Sc8Cu7 intermetallic (Pm-3m), no spin by r2SCAN+rVV10 -> cell volume per atom 17.6 Å³ per atom
Ti2PtB2 (Cmmm) by r2SCAN -> magnetization M 0.00 μ_B/atom
K24Mo11O45 (P1) by r2SCAN -> E_f -2.22 eV per atom
Ba3O2(O2) (P4/nmm) by r2SCAN -> electronic part of the relative permittivity (ε_el) 3.76, wavenumber of the lowest optical phonon at the Γ point -16 cm-1, highest Γ-point phonon frequency including LO–TO splitting 917 cm-1
Cu2SeS (I-42d) by PBEsol -> E_f -0.17 eV per atom
Ba7CuFe8As16O44 (Pm) by r2SCAN+U (remark: the magnetic order is undecided) -> magnetization M 0.01 μ_B/atom
K3Ir4P4 (potassium iridium phosphide) (I4/mmm) by r2SCAN+rVV10 -> cell volume per atom 23.6 Å³ per atom
Pr3Os4Ge13 (Pm-3n) by r2SCAN -> volumetric mass density 9.22 g/cm^3, energy above the convex hull of competing phases 81 meV per atom, total density of states (TDOS) at E_F 0.43 per eV per atom
Sm3Ru2In intermetallic (Cmcm) by rev-vdW-DF2 -> E_f -0.24 eV per atom
D022 NbGa3 by r2SCAN+rVV10 -> calculated E_g 0.00 eV
Mg24HgZn7O32 (magnesium mercury zinc oxide) (P4/mmm) by r2SCAN -> cell volume per atom 9.6 Å³ per atom
Ga2Ge2O7 (P21/c) by r2SCANh -> E_f -1.91 eV per atom
Ag12Mo4O17 (silver molybdenum oxide) (P2/m) by r2SCAN -> magnetization M 0.00 μ_B/atom
double perovskite Sr2InTaO6 by HSE06 -> cell volume per atom 13.4 Å³ per atom [observed: volume 13.35 Å³/atom (diffraction)]
Sr2Pb5Cu2S8 (strontium lead copper sulfide) (P-1) by HSE06 -> calculated smallest direct gap 1.86 eV
Cu2Ga2Al4TeS9 (P1) by DD-r2SCANH with spin-orbit coupling -> calculated E_g 3.05 eV